We ran r2SCAN meta-GGA on triclinic Hf9N10H2 in P-1, #2 and found that its volume is 11.0 Å³/atom. We ran r2SCAN meta-GGA on tetragonal Li3LaN2 in I-42d, #122 and found that its volume is 13.4 Å³/atom. Experimentally, CdInGaS4 (P3m1) has a volume of 24.13 Å³/atom (diffraction). When tetragonal CdInGaS4 in I-4, #82 is calculated with r2SCAN+rVV10, the volume is 24.3 Å³/atom. In the lab, AsO2 (Pnma) shows a volume of 13.63 Å³/atom (diffraction). We ran r2SCAN+rVV10 on AsO2 in Pnma and found that its volume is 13.4 Å³/atom. When tetragonal Zn4As2Se in I-42d, #122 is calculated with r2SCAN+rVV10, the volume is 24.7 Å³/atom. We ran r2SCAN meta-GGA on trigonal MgAl2SbAsSe4 in P3m1, #156 and found that its volume is 26.5 Å³/atom. When RhIr2O6 in P42/mnm is calculated with r2SCAN meta-GGA, the volume is 10.5 Å³/atom. When monoclinic Cu3Si2AsSe4 in Cm, #8 is calculated with HSE06 hybrid DFT, the volume is 21.0 Å³/atom.